Simulation summary

1. LuMnRh2 [#47]: PET-OMat-S (machine-learned potential) volume 16.3 Å³/atom
2. K2NiF4-type Ca2GeO4 [I4/mmm], +1.5% biaxial strain in the (001) plane: DFT (LDA) volume 11.6 Å³/atom; vs observed: unstrained Ca2GeO4 (Pnma): volume = 14.46 Å³/atom (295 K, diffraction)